When Co₄FeGa (space group C2/m, no. 12) is calculated with DFT-r2SCAN, the fraction of the positive contribution to thermal expansion canceled by modes with negative Grüneisen parameters at room temperature (r2SCAN) is 0.00 %, the mean linear thermal expansion coefficient at room temperature within the full quasi-harmonic approximation (r2SCAN) is 10.2 ppm/°C and the CTE-mismatch stress per kelvin on a Si substrate (r2SCAN CTE) is 2.23 MPa/K. We ran DFT-r2SCAN on AlLuO₃ perovskite and found that its fraction of the positive contribution to thermal expansion canceled by modes with negative Grüneisen parameters at room temperature (r2SCAN) is 0.00 % and its mean linear thermal expansion coefficient at room temperature within the full quasi-harmonic approximation (r2SCAN) is 7.3 ppm/°C. We ran DFT-r2SCAN on spinel Al₂CdS₄ (space group Fd3̄m, no. 227) and found that its fraction of the positive contribution to thermal expansion canceled by modes with negative Grüneisen parameters at room temperature (r2SCAN) is 3 % and its mean linear thermal expansion coefficient at room temperature within the full quasi-harmonic approximation (r2SCAN) is 8.6 ppm/°C. When BeGaBO4 (space group R-3) is calculated with DFT-r2SCAN, the fraction of the positive contribution to thermal expansion canceled by modes with negative Grüneisen parameters at room temperature (r2SCAN) is 15 % and the mean linear thermal expansion coefficient at room temperature within the full quasi-harmonic approximation (r2SCAN) is 3.0 ppm/°C. We ran DFT-r2SCAN on MgCr2O4 (space group Fd-3m) and found that its fraction of the positive contribution to thermal expansion canceled by modes with negative Grüneisen parameters at room temperature (r2SCAN) is 4 % and its mean linear thermal expansion coefficient at room temperature within the full quasi-harmonic approximation (r2SCAN) is 4.7 ppm/°C. As measured, MgCr2O4 (Fd-3m) has a linear thermal expansion coefficient of 5.5 10⁻⁶/K (295 K, compiled room-temperature measurements). When AsGeO₆Y (space group P312, no. 149) is calculated with DFT-r2SCAN, the fraction of the positive contribution to thermal expansion canceled by modes with negative Grüneisen parameters at room temperature (r2SCAN) is 4 %. We ran DFT-r2SCAN on BaMg₂O₇Si₂ (space group Pnma, no. 62) and found that its fraction of the positive contribution to thermal expansion canceled by modes with negative Grüneisen parameters at room temperature (r2SCAN) is 2 %, its r2SCAN linear thermal expansion coefficient (LTEC) along the direction of maximum expansion at room temperature is 49.3 ppm/°C, its minimum principal CTE α_min at room temperature (r2SCAN) is 4.4 ppm/°C, its minimum axial CTE at room temperature (r2SCAN) is 4.4 ppm/°C and its axial CTE anisotropy Δα (max − min) at room temperature, r2SCAN is 44.9 ppm/°C. We ran DFT-r2SCAN on Al₂CaO₄-II and found that its fraction of the positive contribution to thermal expansion canceled by modes with negative Grüneisen parameters at room temperature (r2SCAN) is 0.00 % and its mean linear thermal expansion coefficient at room temperature within the full quasi-harmonic approximation (r2SCAN) is 9.3 ppm/°C. In the lab, it shows a linear thermal expansion coefficient of 6.5 10⁻⁶/K (273 to 1073 K). We ran DFT-r2SCAN on B₂CoO₆Sc (space group R3̄, no. 148) and found that its fraction of the positive contribution to thermal expansion canceled by modes with negative Grüneisen parameters at room temperature (r2SCAN) is 0.00 % and its mean linear thermal expansion coefficient at room temperature within the full quasi-harmonic approximation (r2SCAN) is 4.8 ppm/°C. When Bi₂Cs₄Mg (space group P2₁/c, no. 14) is calculated with DFT-r2SCAN, the fraction of the positive contribution to thermal expansion canceled by modes with negative Grüneisen parameters at room temperature (r2SCAN) is 0.00 %. When Y3TaO7 (space group C2221) is calculated with DFT-r2SCAN, the fraction of the positive contribution to thermal expansion canceled by modes with negative Grüneisen parameters at room temperature (r2SCAN) is 28 % and the mean linear thermal expansion coefficient at room temperature within the full quasi-harmonic approximation (r2SCAN) is 4.2 ppm/°C.